Calculated properties

Ta$_3$VCo$_2$ [#42]; PET-OMat-S (machine-learned potential); maximum zone-centre vibrational frequency of the computational cell 323.8 cm^-1
KNaS$_2$O$_5$ [#11]; HISS; calculated energy gap 5.54 eV
BaAlSn [#187]; SCAN; average volume per atom 32.4 Å³/atom
Ag$_2$Bi$_2$O$_2$SSe [#99]; SevenNet-0+D3(BJ) (machine-learned potential); G$_{Hill}$ 27.82 GPa; Hill-averaged Young's modulus 74.57 GPa; C11 126.4 GPa; C12 82.58 GPa; C13 54.11 GPa; C33 89.31 GPa
Ba$_2$CdF$_6$ [#71]; PBEsol; lowest optical phonon frequency at Γ (imaginary shown as negative) 48.82 cm^-1; mean high-frequency relative permittivity 2.577; directionally averaged long-wavelength refractive index 1.605
HgAlSbTe [#160]; PBEsol; G$_{Hill}$ 20.66 GPa; Hill-averaged Young's modulus 54.14 GPa; C11 76.67 GPa; C12 32.09 GPa; C13 30.40 GPa
KNaTl$_2$O$_2$ [#8]; HSE06; bulk modulus K 20 GPa
PtSeO$_4$ [#82]; TM; average volume per atom 13.1 Å³/atom
Sc$_2$PtAg [#123], constrained to the Sc$_2$NiAg lattice; PBEsol; lowest optical phonon frequency at Γ (imaginary shown as negative) 90.49 cm^-1
TaNi$_5$ [#189], under uniaxial strain of -4.5% in the [0001] direction; r2SCAN+SOC; average volume per atom 11.3 Å³/atom
NaCaSeCl [R3m]; MS2; calculated energy gap 3.32 eV
1T-HfTe$_2$ [#164]; HSE06+D3(BJ); near-Fermi-level density of states (DOS, window half-width ≈ 0.2 eV) 0.173 states/eV per atom; average electron speed at the Fermi level 4.543 10⁵ m/s
AgAlS$_2$ [#156], +2.25% [0001]/[11-20] shear strain; PBEsol; calculated energy gap 1.74 eV; vs experimental value: unstrained AgAlS2 (I-42d): band gap 3.13 eV (single crystal, room-temperature gap)
KNa$_2$ZnH$_5$ [#71], (001)-plane biaxial strain: -1%; HSE06; calculated energy gap 1.91 eV
In$_2$GaAlAs$_4$ [#8], constrained to the In$_2$GaAlSb$_4$ lattice; PET-OMAD-S (machine-learned potential) (remark: without LO-TO splitting); highest-frequency Γ mode without LO–TO splitting 262 cm^-1
BaCaZnBi2 [Cmc21], +0.5% biaxial strain in the (001) plane; r2SCAN; strain energy E$_s$ 0.441 meV/atom; mean in-plane stress (negative in compression) 0.430 GPa
SnPbGe4S2Te4 [Cm], +1.5% biaxial strain in the (001) plane; DD-PBE0; calculated E$_g$ (direct) 0.794 eV
HgSnS$_2$ [#166]; r2SCAN+rVV10+SOC; average volume per atom 22.1 Å³/atom
Sc$_2$IrCo [#225]; LDA; near-Fermi-level density of states (DOS, window half-width ≈ 0.2 eV) 0.411 states/eV per atom; average electron speed at the Fermi level 3.960 10⁵ m/s; maximum atom-resolved spin moment 0.000 μB
Mg$_2$RuH$_6$ [#225]; DD-PBE0; calculated E$_g$ (direct) 4.914 eV
Ti$_5$Al [#65]; HSE06; average volume per atom 16.8 Å³/atom
ScZr$_2$Al [#123]; r2SCAN; E$_{form}$ -0.22 eV/atom
Hf2NbN [Cmmm]; MACE-MPA-0 (machine-learned potential); lowest optical phonon frequency at Γ (imaginary shown as negative) 71.47 cm^-1
Li$_2$Cd$_2$PSb [#160]; SevenNet-0 (machine-learned potential); G$_{Hill}$ 15.40 GPa; Hill-averaged Young's modulus 41.06 GPa; C11 56.49 GPa; C12 30.81 GPa; C13 31.10 GPa; C33 73.24 GPa